GdPt2Sn (P63/mmc): theory against experiment

Lattice constant a: calculated: DFT-PBEsol 4.529 Å | expt.: 4.531 Å (diffraction); 4.532 Å (X-ray diffraction)
Lattice constant c: calculated: DFT-PBEsol 9.002 Å | expt.: 9.065 Å (X-ray diffraction)
Volume: calculated: DFT (r2SCAN) 20.48 Å³/atom; r2SCAN+rVV10 20.21 Å³/atom; DFT-PBE 20.91 Å³/atom | expt.: 20.15 Å³/atom (diffraction)